DFT results

Task: estimate the LAK result for C15 ZrZn2 [No. 227].
Answer: cell parameter a 7.477 Å
Experiment gives it a = 7.396 Å (C15 Cu2Mg type).

Q: What does HSE06 with spin-orbit coupling give for Bi2O2Se [No. 139] (based on the r2SCAN crystal structure)?
A: The calculated bandgap is 0.83 eV.

Q: What does revTPSS give for perovskite KCuF3 [I4/mcm]?
A: The cell parameter a is 5.870 Å and the cell parameter along the c axis is 7.871 Å.
As measured, it has a = 5.86, c = 7.853 Å (diffraction).

Q: What does r2SCAN-L give for NbPt3 [P21/m]?
A: The volume is 16.0 Å³/atom.
Experiment gives it a volume of 15.35 Å³/atom (diffraction).

Q: What does HSE06 give for alpha-V2O5 [No. 59] (structure from r2SCAN with the rVV10 vdW correction)?
A: The calculated minimum vertical gap between the valence and conduction bands is 3.63 eV.
Experimentally, V2O5 (Pmmn) has a smallest direct gap of 2.3 eV (powder, diffuse reflectance).

Task: estimate the vdW-DF3-opt2 result for TlCr5Se8 [No. 12].
Answer: volume 20.3 Å³/atom
Measurements on it find a volume of 20.76 Å³/atom (diffraction).

Q: What does MS2 give for MgAl2O4 spinel [Fd-3m]?
A: The c33 is 281 GPa, the c44 is 152 GPa and the c66 is 152 GPa.
In the lab, it shows a C44 of 156.2 GPa (spinel, single crystal, 298 K, natural crystal, adiabatic, cation-disordered by quenching from about 1060 K, rectangular parallelepiped resonance).

Q: What does G0W0@HSE06 give for CsTa3O6(SeO3)2 [P-3m1] (on the r2SCAN structure)?
A: The calculated bandgap is 5.13 eV.

Q: What does r2SCAN give for WB4 [No. 194]?
A: The bulk modulus B is 306 GPa.
Experimentally, WB4 (hexagonal hP10, P63/mmc) has a bulk modulus of 262.5 GPa (single crystal, 295 K, single-crystal X-ray diffraction under pressure to 54 GPa).

Task: estimate the PBE+U result for Ni3(BO3)2 [Pnnm].
Answer: static relative permittivity 8.2

Task: estimate the r2SCAN+rVV10 result for NaSi3BO8 [No. 2].
Answer: c33 124 GPa, c44 60.1 GPa and c66 40.4 GPa

Q: What does PBE give for hP12-WB2 [P63/mmc]?
A: The E_form is -0.34 eV atom⁻¹.

Q: What does LAK give for AuCu3-type UAl3?
A: The cell parameter a is 4.313 Å.
Experimentally, it has a = 4.26 Å (L12).

Q: What does r2SCAN+rVV10 with independent particles and HSE06's gap give for LiI [No. 225] (structure from r2SCAN with the rVV10 vdW correction)?
A: The optical permittivity ε_opt is 4.11.
Experimentally, it has an electronic permittivity of 3.8.

Q: What does optB88-vdW give for Ba3ThSe7 [No. 44]?
A: The calculated bandgap is 0.74 eV.

Q: What does HSE06 give for TlBiS2 [No. 166]?
A: The calculated bandgap is 0.99 eV.
Measurements on TlBiS2 (R-3m) find a band gap of 0.4 eV.

Task: estimate the HSEsol result for trirutile CoSb2O6.
Answer: Debye temperature (Θ_D) 592 K

Q: What does HSE06 give for NiCO3 [R-3c]?
A: The volume is 9.0 Å³/atom.
Experimentally, it has a volume of 9.05 Å³/atom (diffraction).

Q: What does LDA give for spinel HgCr2Se4?
A: The E_form is -0.33 eV atom⁻¹.

Task: estimate the vdW-DF3-opt2 result for diamond cubic Sn.
Answer: rigidity modulus μ of the isotropic aggregate 20.3 GPa, isotropic modulus of elasticity E 51.7 GPa, Poisson's ratio of a randomly oriented polycrystal 0.274, c11 57.0 GPa, c12 28.7 GPa and c13 28.7 GPa
Experiment gives Sn (Fd-3m) a C11 of 69 GPa (cubic, single crystal) and a C12 of 29.3 GPa (gray tin, 300 K). Experiment gives Sn (I41/amd) a Young's modulus of 50 GPa and a Poisson's ratio of 0.33 (293 K, annealed). Experiment gives Sn (β, I41/amd) a shear modulus of 18.4 GPa (293 K).

Task: estimate the revPBE result for KB3O5 [No. 14].
Answer: volume 13.3 Å³/atom

Task: estimate the r2SCAN result for full-Heusler Ni2NbGa.
Answer: E_form -0.36 eV atom⁻¹

Task: estimate the QSGW result for rhombohedral BiI3 [No. 148] (structure from r2SCAN with the rVV10 vdW correction).
Answer: calculated minimum vertical gap between the valence and conduction bands 3.93 eV
When it is measured, the smallest direct gap is 1.96 eV (single crystal, spectroscopic ellipsometry).

Q: What does rev-vdW-DF2 give for CrP4 [C2/c]?
A: The cell parameter a is 5.195 Å, the unit-cell parameter b is 10.731 Å, the cell parameter along the c axis is 5.698 Å and the β angle is 110.33 °.
In experiments on it, a = 5.192, b = 10.761, c = 5.77 Å (powder X-ray diffraction, on the paper's own axes).